{"formula": "Hf-Pt-Ni-In compound HfPtNiIn", "sg": "F-43m", "xc": "hybrid DFT (HSE06)", "theoretical energy gap [eV]": 0.00}
{"formula": "sodium barium phosphide (Na₄BaP₂)", "sg": "R-3m", "xc": "WC", "theoretical energy gap [eV]": 0.88}
{"formula": "TaPd", "sg": "P4/nmm", "xc": "mBEEF", "theoretical energy gap [eV]": 0.00}
{"formula": "Rb₂PoCl₆", "sg": "I4/m", "xc": "hybrid DFT (HSE06)", "theoretical energy gap [eV]": 4.36}
{"formula": "V-W compound V₄W", "sg": "R-3m", "xc": "optB88-vdW", "theoretical energy gap [eV]": 0.00}
{"formula": "Mg3Ir2RhSn3", "sg": "P-62m", "case": "on the lattice of Mg3Ir2RhGa3", "xc": "hybrid DFT (HSE06)", "theoretical energy gap [eV]": 0.00}
{"formula": "PO₂", "sg": "C2", "xc": "DSH", "theoretical energy gap [eV]": 6.59}
{"formula": "AlB5P5As", "sg": "Pm", "case": "+2% uniaxial strain along [010], other dimensions held", "xc": "HISS", "theoretical energy gap [eV]": 1.06}
{"formula": "Ca₃SeTe₂", "sg": "Immm", "xc": "DFT (r2SCAN)", "theoretical energy gap [eV]": 1.97}
{"formula": "MnPd2In", "sg": "Fm-3m", "xc": "hybrid DFT (HSE06)", "theoretical energy gap [eV]": 0.00}
{"formula": "Cs₄TeHI", "sg": "I4mm", "xc": "hybrid DFT (HSE06)", "theoretical energy gap [eV]": 2.78}
{"formula": "Sc-Pt-Ga compound ScPtGa", "sg": "P6₃/mmc", "case": "same cell size and shape as TiPtGa", "xc": "hybrid DFT (HSE06)", "theoretical energy gap [eV]": 0.00}
{"formula": "SrMgMnPt2", "sg": "I-4m2", "xc": "r²SCAN+rVV10", "remark": "not the ground state", "theoretical energy gap [eV]": 0.00}
{"formula": "Pt-Pd-Zn compound Pt₂Pd₂Zn", "sg": "C2/m", "xc": "DFT (r2SCAN)", "theoretical energy gap [eV]": 0.00}
{"formula": "barium strontium gallium oxide (BaSr₂Ga₄O₉)", "sg": "R32", "case": "same cell size and shape as BaSr₂In₄O₉", "xc": "revM06", "theoretical energy gap [eV]": 4.20}
{"formula": "rubidium cesium niobium selenide (Rb₂CsNbSe₄)", "sg": "I-42m", "xc": "RS-DDH", "theoretical energy gap [eV]": 4.01}
{"formula": "CsKS", "sg": "R-3m", "case": "on the lattice of CsRbS", "xc": "vdW-DF", "theoretical energy gap [eV]": 1.82}
{"formula": "MgGeZn₂O₄", "sg": "Pmm2", "case": "same cell size and shape as MgSnZn₂O₄", "xc": "r²SCAN+rVV10", "theoretical energy gap [eV]": 1.85}
{"formula": "hafnium telluride (Hf₃Te₂)", "sg": "I4/mmm", "xc": "HSE12s", "theoretical energy gap [eV]": 0.00}
{"formula": "ordered Ga₀.₅Al₀.₅As₀.₅Sb₀.₅", "sg": "Pmm2", "xc": "WC", "remark": "doubtful: the gap is so narrow that the bands may be crossed or inverted", "theoretical energy gap [eV]": 0.08}
{"formula": "ordered Ge₀.₅Si₀.₅O₂", "sg": "Cmmm", "case": "-2% (001) biaxial strain", "xc": "PBEsol+D3", "theoretical energy gap [eV]": 3.45}
{"formula": "sodium lithium sulfide (NaLiS)", "sg": "P4/nmm", "xc": "r²SCAN+D3(BJ)", "theoretical energy gap [eV]": 3.85}
{"formula": "orthorhombic GeS", "sg": "Pnma", "expt.": "band gap 1.59 eV (single crystal, room-temperature absorption)", "xc": "DD-RSH-CAM", "theoretical energy gap [eV]": 1.71}
{"formula": "Sr-Sn compound Sr₂Sn", "sg": "Fm-3m", "xc": "DFT (LDA)", "theoretical energy gap [eV]": 0.38}